{"compound": "Sc2SbBi", "space_group": "P63/mmc, no. 194", "system": "P substitutional on Sb (PSb), 12.5% P doping", "method": "r²SCAN", "density of electronic states g(E) within roughly 0.4 eV on either side of the Fermi level [states/eV per atom]": 0.226}
{"compound": "Zr4MoIn3", "space_group": "P4/mmm, no. 123", "system": "neutral In-site vacancy (VIn) (13-fold site), 32 atoms/cell", "method": "HSE", "density of electronic states g(E) within roughly 0.4 eV on either side of the Fermi level [states/eV per atom]": 0.459}
{"compound": "YAgIn5", "space_group": "P4/mmm, no. 123", "method": "vdW-DF-cx", "density of electronic states g(E) within roughly 0.4 eV on either side of the Fermi level [states/eV per atom]": 0.423}
{"compound": "Mg2Sc3Pt3", "space_group": "P63/mcm", "system": "Ir substituting for Pt, 1 in 12", "method": "r²SCAN", "density of electronic states g(E) within roughly 0.4 eV on either side of the Fermi level [states/eV per atom]": 0.636}
{"compound": "trirutile WV2O6", "experiment": "ordered moment 0.9 μB (for V, neutron powder diffraction)", "method": "DFT-LDA", "density of electronic states g(E) within roughly 0.4 eV on either side of the Fermi level [states/eV per atom]": 0.569, "spin polarization near the Fermi level [%]": 60.77, "maximum local spin moment [μ_B]": 1.633}
{"compound": "Y2Ni3ZnGa4", "space_group": "P-4m2, no. 115", "method": "DFT-LDA", "density of electronic states g(E) within roughly 0.4 eV on either side of the Fermi level [states/eV per atom]": 0.626}
{"compound": "La5GaAl2", "space_group": "I4/mcm", "system": "Sn substituting for Al, 1 in 8", "method": "HSE", "remark": "doubtful: the cells may differ in a second way, such as a distortion that only some of them made, so their differences needn't come from the stated change", "density of electronic states g(E) within roughly 0.4 eV on either side of the Fermi level [states/eV per atom]": 0.760}
{"compound": "V2W", "space_group": "Fd-3m", "method": "r²SCAN", "density of electronic states g(E) within roughly 0.4 eV on either side of the Fermi level [states/eV per atom]": 0.584}
{"compound": "NiRh2Al3", "space_group": "P-3m1", "method": "r²SCAN", "density of electronic states g(E) within roughly 0.4 eV on either side of the Fermi level [states/eV per atom]": 0.512}
{"compound": "Mn3Ga2Al", "space_group": "Cmmm, no. 65", "method": "GGA-PBEsol", "density of electronic states g(E) within roughly 0.4 eV on either side of the Fermi level [states/eV per atom]": 0.552, "spin polarization near the Fermi level [%]": -35.20, "maximum local spin moment [μ_B]": 2.432}
{"compound": "ordered BeCu2Si0.5Ge0.5Se4", "space_group": "Imm2, no. 44", "method": "DFT-LDA", "density of electronic states g(E) within roughly 0.4 eV on either side of the Fermi level [states/eV per atom]": 0.276}
{"compound": "cubic TiAl3", "system": "Ga substitutional on Al (GaAl), 1 of 48 replaced", "method": "DFT-LDA", "density of electronic states g(E) within roughly 0.4 eV on either side of the Fermi level [states/eV per atom]": 0.546}
{"compound": "Ti8N4O", "space_group": "P-4m2, no. 115", "system": "neutral Ti-site vacancy (VTi) (next to 3 N), 26 atoms/cell", "method": "mTASK", "density of electronic states g(E) within roughly 0.4 eV on either side of the Fermi level [states/eV per atom]": 0.501}
{"compound": "NbW3Co2Ni2Ge4", "space_group": "Pm", "method": "GGA-PBEsol", "density of electronic states g(E) within roughly 0.4 eV on either side of the Fermi level [states/eV per atom]": 0.644, "ΔE_mix vs. Pm NbW3Ni4Ge4 and Pm NbW3Co4Ge4 [meV atom⁻¹]": 9.762}
{"compound": "Sc2HfZn6", "space_group": "P6/mmm, no. 191", "system": "neutral Hf on the Sc site (HfSc), 27 atoms/cell", "method": "HISS", "density of electronic states g(E) within roughly 0.4 eV on either side of the Fermi level [states/eV per atom]": 0.470}
{"compound": "PtPd9Bi2", "space_group": "P4/mmm, no. 123", "system": "Ni substitutional on Pd (NiPd) (site 2 of 4), 1 of 18 replaced", "method": "GGA-PBEsol", "density of electronic states g(E) within roughly 0.4 eV on either side of the Fermi level [states/eV per atom]": 1.034}
{"compound": "RuCo2AlC", "space_group": "P4/mmm", "system": "Ge substituting for C, 25% Ge", "method": "HSE", "density of electronic states g(E) within roughly 0.4 eV on either side of the Fermi level [states/eV per atom]": 0.259, "spin polarization near the Fermi level [%]": 14.59, "total magnetic moment per cell [μ_B]": 9.092, "maximum local spin moment [μ_B]": 1.593}
{"compound": "hexagonal HfB2", "method": "DFT-LDA", "density of electronic states g(E) within roughly 0.4 eV on either side of the Fermi level [states/eV per atom]": 0.099}
{"compound": "Pd3In", "space_group": "P63/mmc, no. 194", "system": "neutral In on the Pd site (InPd), 24 atoms/cell", "method": "r²SCAN", "density of electronic states g(E) within roughly 0.4 eV on either side of the Fermi level [states/eV per atom]": 0.402}
{"compound": "Mg2VO4", "space_group": "Fd-3m, no. 227", "system": "Cr substitutional on vanadium (Cr_V), 1 of 4 replaced", "method": "optB88-vdW", "density of electronic states g(E) within roughly 0.4 eV on either side of the Fermi level [states/eV per atom]": 0.363, "spin polarization near the Fermi level [%]": 99.06, "total magnetic moment per cell [μ_B]": 5, "maximum local spin moment [μ_B]": 1.905}
{"compound": "Sc4SbTe4", "space_group": "C2/m, no. 12", "method": "GGA-PBEsol", "density of electronic states g(E) within roughly 0.4 eV on either side of the Fermi level [states/eV per atom]": 0.352}
{"compound": "Ti2PtNiAl2", "space_group": "P-6m2, no. 187", "method": "r²SCAN+SOC", "density of electronic states g(E) within roughly 0.4 eV on either side of the Fermi level [states/eV per atom]": 0.756}
{"compound": "TaCo2", "space_group": "Fd-3m, no. 227", "system": "Hf substitutional on Ta (HfTa), 1 of 8 replaced", "method": "HSE12", "remark": "doubtful: the cells may be in different spin or electronic states, so their differences needn't come from the stated change", "density of electronic states g(E) within roughly 0.4 eV on either side of the Fermi level [states/eV per atom]": 0.541, "spin polarization near the Fermi level [%]": 9.56, "total magnetic moment per cell [μ_B]": 27.49, "maximum local spin moment [μ_B]": 1.904}
{"compound": "Zr2Ti5N7", "space_group": "I4/mmm, no. 139", "method": "r²SCAN", "density of electronic states g(E) within roughly 0.4 eV on either side of the Fermi level [states/eV per atom]": 0.398}